SCAN predicts that WFe2Ni (P4/mmm) has a calculated E$_{gap}$ of 0.0 eV.
DFT (r2SCAN) predicts that AgAl$_3$As$_2$Te$_2$ (P$\bar{4}$m2, no. 115) has a mean atomic volume of 27 Å³/atom.
DFT (PBEsol) gives Mg$_3$PtGa$_3$Ge$_2$ (P$\bar{6}$2m, no. 189) a lowest zone-centre optic mode frequency (negative when imaginary) of 79.64 cm-1, a phonon-limited in-plane resistivity ρ$_{ab}$ at 300 K of 16.28 μΩ cm, a c-axis resistivity due to electron-phonon scattering at 300 K of 10.05 μΩ cm, an EPC constant λ of 0.241 and an electron mean free path (EMFP) at 300 K of 17.72 nm.
DFT (LDA) predicts that ordered KNa$_{0.25}$Li$_{0.75}$S$_{0.5}$Se$_{0.5}$ (Fmm2, no. 42) has an enthalpy of formation of -1.3 eV/atom.
GAM gives YScV2O8 (I-4m2) an enthalpy of formation of -2.6 eV/atom.
DFT (PBEsol) predicts that ZrAu$_2$Ga (I4/mmm, no. 139) has a mean atomic volume of 18 Å³/atom.
r2SCAN50 predicts that RbCdP (P6$_3$/mmc, no. 194) (lattice parameters set to KCdP values) has a calculated minimum direct band gap of 3.458 eV.
PBEsol+D3(BJ) predicts that Cu$_2$Bi$_2$O$_2$SSe (P4mm, no. 99) (ε = +2.4% along [001], all other strain components zero) has a ΔE vs. the undeformed cell of 3.014 meV per atom and a uniaxial tensile stress (negative in compression) of 2.694 GPa.
PET-OMAD-S (machine-learned potential) gives Y$_3$PdZn$_2$ (P$\bar{3}$m1, no. 164) a mean atomic volume of 21 Å³/atom.
BEEF-vdW gives Co$_3$Ag$_2$Sn (C2/m, no. 12) a mean atomic volume of 16 Å³/atom.
hybrid DFT (HSE06) gives ZrPtPdMg (F$\bar{4}$3m, no. 216) a lowest zone-centre optic mode frequency (negative when imaginary) of 77.54 cm-1.
MACE-MPA-0 (machine-learned potential) predicts that Zr$_2$InN (R3m, no. 160) has a B$_0$ of 144 GPa.
hybrid DFT (HSE06) gives Mg$_2$CdZn$_3$O$_6$ (P3m1, no. 156) (+1.6% biaxial (10$\bar{1}$0) strain at constant perpendicular cell length) a calculated minimum direct band gap of 2.788 eV.
HSE12 predicts that ordered TaSi$_{0.5}$Ge$_{0.5}$ (Cmmm, no. 65) has a calculated E$_{gap}$ of 0.0 eV.
DFT (PBEsol) predicts that LaYLuAlO$_6$ (R3, no. 146) has an average ε$_∞$ of 4.580, a polarization-averaged long-wavelength refractive index of 2.140 and a birefringence (n$_e$ − n$_o$) of -0.115.
DFT (r2SCAN) predicts that TiVWSi$_6$ (Fmm2, no. 42) has a mean atomic volume of 13 Å³/atom.
r2SCAN+rVV10 predicts that Cs$_2$ZrBr$_3$Cl$_3$ (P1, no. 1) (remark: doubtful) has a m$_e$* of 2.09 m_0.
r2SCAN-L gives VCo$_2$Zn (P4/mmm, no. 123) an enthalpy of formation of -0.1 eV/atom.
PET-OMAD-S (machine-learned potential) gives HfW$_3$ (P4/mmm, no. 123) a stiffness matrix element C44 of 76.28 GPa, a Poisson's ratio (Hill) of 0.355, a longitudinal wave velocity of the polycrystalline aggregate of 4.244 km s⁻¹, a transverse sound velocity v$_t$ of the polycrystalline aggregate of 2.013 km s⁻¹ and a Θ$_D$ (elastic) of 264.4 K.
hybrid DFT (HSE06) predicts that YbMn$_2$Sb$_2$ (P$\bar{3}$m1, no. 164) has a largest local magnetic moment (spin contribution) of 4.468 Bohr magnetons. As measured, it has an ordered moment of 3.6 μB (trigonal CaAl2Si2-type, for Mn, neutron diffraction).
RS-DDH predicts that BFCl$_2$ (Cmcm, no. 63) (under 6 GPa pressure) has a calculated E$_{gap}$ of 8.0 eV.
SevenNet-l3i5 (machine-learned potential) predicts that SrAs$_3$ (C2/m, no. 12) has a mean atomic volume of 27 Å³/atom.
DFT (LDA) predicts that PbGe (Pmm2, no. 25) has a density of states within about 0.2 eV of the Fermi energy of 0.188 states/eV per atom.
OFR2 gives AgBTe$_2$ (I$\bar{4}$2d, no. 122) (remark: doubtful) a m$_e$* of 0.20 m_0.
SevenNet-l3i5 (machine-learned potential) gives LiZnGe (F$\bar{4}$3m, no. 216) a lowest zone-centre optic mode frequency (negative when imaginary) of 39.83 cm-1.
DFT (PBEsol) gives MgY$_2$N (P6$_3$/mmc, no. 194) a calculated E$_{gap}$ of 0.0 eV.
WC predicts that HfZrZn (P63/mmc) (on the lattice of HfZrAl) has a density of states within about 0.2 eV of the Fermi energy of 1.350 states/eV per atom.
MACE-MPA-0 (machine-learned potential) gives Hg2Mg3ZnS6 (Cm) a transverse sound velocity v$_t$ of the polycrystalline aggregate of 2.109 km s⁻¹ and a Θ$_D$ (elastic) of 244.9 K.
hybrid DFT (HSE06) predicts that MgCN$_2$ (R$\bar{3}$m, no. 166) (+2% biaxial (0001) strain at constant perpendicular cell length) has a calculated minimum direct band gap of 5.665 eV.
DFT (r2SCAN) predicts that Nb$_2$GaC MAX phase (P6$_3$/mmc, no. 194) ((11$\bar{2}$0)-plane biaxial strain: -1.2%) has a strain along the (11$\bar{2}$0) plane normal of 0.942 %.
DFT (r2SCAN) predicts that Nb$_4$Cu (Fmmm, no. 69) (lattice parameters set to Nb$_4$Au values) (remark: without LO-TO splitting) has a highest phonon wavenumber at q = 0 (without LO–TO splitting) of 186 cm-1.
DFT (PBEsol) predicts that LaNi$_2$SbC (Cmcm, no. 63) (remark: without LO-TO splitting) has a highest phonon wavenumber at q = 0 (without LO–TO splitting) of 878 cm-1.